Calculated properties

formula  space group  system  method  remark  result  experiment
Rb2SnBr2Cl4  I4/mmm  -  GGA-PBEsol  -  electron effective mass 0.41 m₀  -
Zr₂S₂SeTe  No. 156  neutral tellurium vacancy defect (Vac_Te), 24-atom simulation cell, with respect to the elemental phases  SevenNet-0 (machine-learned potential)  doubtful: it includes the strain energy of another functional's geometry  E_form 1.81 eV  -
Ga₃PAsSb  No. 156  -  MACE-MPA-0 (machine-learned potential)  -  average volume per atom 24.6 Å3/atom  -
wurtzite gallium(III) arsenide (112̄0) surface  No. 186  film thickness 8.0 Å  WC  -  E_vac − E_CBM 3.70 eV  GaAs (F-43m): electron affinity = 4.07 eV (p-type)
tantalum(IV) sulfide  No. 166  -  r2SCAN+rVV10  -  average volume per atom 19.7 Å3/atom  TaS2 (Fmm2): volume = 35.06 Å³/atom (diffraction)
cubic triniobium tin  -  -  r²SCAN  -  ΔE_f -0.23 eV/atom  NbSn0.3333 (alloy, Pm-3n): formation enthalpy = -21.59 kJ/mol, or -0.1678 eV/atom (298 K, Knudsen effusion mass spectrometry at high temperature)
K2PdBr4  P4/mmm  Se substituting for Br, 1 in 16  HSEsol  -  calculated energy of the lowest unoccupied state relative to the highest occupied state 1.257 eV; net spin magnetisation per cell 1 μB; maximum local spin moment 0.386 μB  -
V2MoO8  -  sheet  HSE  -  calculated band-gap energy 2.52 eV  -
HfZrN₂  No. 187  -  rSCAN  -  N(E) within ~0.4 eV of E_F 0.240 states/eV per atom  -
Ir2NiSi6  Immm  (100) surface, 5.9 Å film  DFT-LDA  -  mean nearest-neighbour distance 2.330 Å; height difference between the highest and lowest nuclei in the film 3.977 Å; shortest nearest-neighbor distance 2.287 Å  -
MnZn (110) surface  No. 221  film thickness 4.2 Å  GGA-PBE  -  N(E) within ~0.2 eV of E_F 1.341 states/eV per atom; spin polarisation in the vicinity of the Fermi level -65.15 %; maximum local spin moment 3.177 μB  -
germanium carbide  No. 8  germanium-site indium (In_Ge) (site 5 of 5), 1 out of 15  SevenNet-l3i5 (machine-learned potential)  -  ΔE_sub 1.61 eV  -
SrNi₂As₂ (100) surface  No. 139  film thickness 6.2 Å  GGA-PBE  -  work function Φ 3.78 eV  -
Al2B4PN5  C222  neutral Li interstitial, 24-atom cell  GGA-PBEsol  -  maximum atomic displacement in the host lattice 0.122 Å  -
MgCdB₄H₁₆  No. 35  -  GGA-PBEsol  -  ΔE_f -0.10 eV/atom  -
α-lithium gallium oxide (112̄0) surface  -  film thickness 8.7 Å  r2SCAN+D3(BJ)  doubtful: it includes the strain energy of another functional's geometry  surface formation energy 2.28 J/m²  -